We ran optB86b-vdW on orthorhombic Ca2ScO3 in No. 71 and found that its atomic volume is 12.6 Å3/atom.
We ran DFT-r2SCAN on tetragonal ordered CaIn0.5Ga0.5N in No. 99 and found that its atomic volume is 17.0 Å3/atom.
When Cu3AsSe4 in P-43m (at 1 GPa) is calculated with PET-OMat-S (machine-learned potential), the atomic volume is 21.8 Å3/atom.
We ran DFT-PBEsol on orthorhombic TiV2C2 in No. 71 and found that its atomic volume is 10.8 Å3/atom.
When rhombohedral FrPtCl6 in No. 166 is calculated with DFT-r2SCAN, the atomic volume is 30.7 Å3/atom.
When orthorhombic ordered Mg0.5Zn1.5OS in No. 25 is calculated with DFT-PBEsol, the atomic volume is 13.4 Å3/atom.
We ran rigid-ion Morse (force field) on orthorhombic Ca2MnO3 in No. 71 and found that its atomic volume is 12.8 Å3/atom.
We ran PET-OMat-S (machine-learned potential) on cubic FeCo2Ga in No. 225 (+0.8% biaxial strain in the (001) plane) and found that its atomic volume is 11.8 Å3/atom. In experiments on unstrained FeCo2Ga (Fm-3m), the volume is 11.80 Å³/atom (diffraction).
We ran Stillinger-Weber (force field) on orthorhombic ordered Hg0.25Zn0.75Se0.25Te0.75 in No. 38 and found that its atomic volume is 28.1 Å3/atom.
We ran MACE-MPA-0 (machine-learned potential) on tetragonal RhPtAl2 in No. 123 and found that its atomic volume is 14.1 Å3/atom.
We ran N12 on monoclinic Ir2CoNi in No. 12 and found that its atomic volume is 12.5 Å3/atom.
When solid hydrogen peroxide (HO) is calculated with HSE06+D3, the atomic volume is 7.7 Å3/atom. In the lab, it shows a volume of 8.24 Å³/atom (diffraction).
We ran DFT (LDA) on monoclinic SrSn2Te3 in No. 12 and found that its atomic volume is 32.5 Å3/atom.
We ran DFT-HSE06 on trigonal Mg3Cd2HgS6 in No. 156 and found that its atomic volume is 24.2 Å3/atom.
When trigonal CaScAu2Ga2 in No. 164 (at 8 GPa) is calculated with PET-OMAD-S (machine-learned potential), the atomic volume is 17.8 Å3/atom.
We ran DFT (LDA) on orthorhombic ordered Ba0.5Ca0.5Cu2Si2N in No. 65 and found that its atomic volume is 15.1 Å3/atom.